First-principles data

Within PBEsol ΔSCF, scaled to measurement, KGd3O2NI3 in C2/m (site: Gd3) is found to have an estimated lowest 4f→5d absorption energy of Ce³⁺ of 2.72 eV.
Li3CaLuSiN4 in P21/m, #11 was studied in r2SCAN+U ΔSCF, scaled to measurement, where its estimated lowest 4f→5d absorption energy of Ce³⁺ equals 1.89 eV.
Within r2SCAN+U ΔSCF, scaled to measurement, Ba2SrSiO5 in I4/mcm, #140 (remark: in a strongly distorted host) is found to have an estimated lowest 4f→5d absorption energy of Ce³⁺ of 3.02 eV.
Within r2SCAN+U ΔSCF, scaled to measurement, Gd2YMg2Si3O11N in I-4 is found to have an estimated lowest 4f→5d absorption energy of Ce³⁺ of 1.79 eV.